Calculations on a sheet of Pt3S2Te2Se2 (+1% biaxial strain in its plane) with optB86b-vdW yield a computed energy band gap of 0.86 eV.
Calculations on CoAl2 [Fm-3m] with HSE12s yield a computed energy band gap of 0.00 eV.
With PBEsol+DMFT, we obtain for NiV2O6 [Cmmm] a computed energy band gap of 1.17 eV.
When CuInTe2 (I-42d) is measured, the band gap is 1.0 eV. Calculations on CuInTe2 [I-42d] with r²SCAN yield a computed energy band gap of 0.44 eV.
With HSE12s, we obtain for CdHg2Zn2S5 [C2221] a computed energy band gap of 1.59 eV.
With HLE17, we obtain for C10H8I2N2Pt [C2/c] (external pressure of 2 GPa) a computed energy band gap of 1.77 eV.
Calculations on NaIn2Br3 [Immm] with r²SCAN yield a computed energy band gap of 1.79 eV.
Calculations on Mn2IrRu2PtAl2 [P-4m2] (in the Mn2IrCo2PtAl2 lattice) with HSE06 yield a computed energy band gap of 0.00 eV.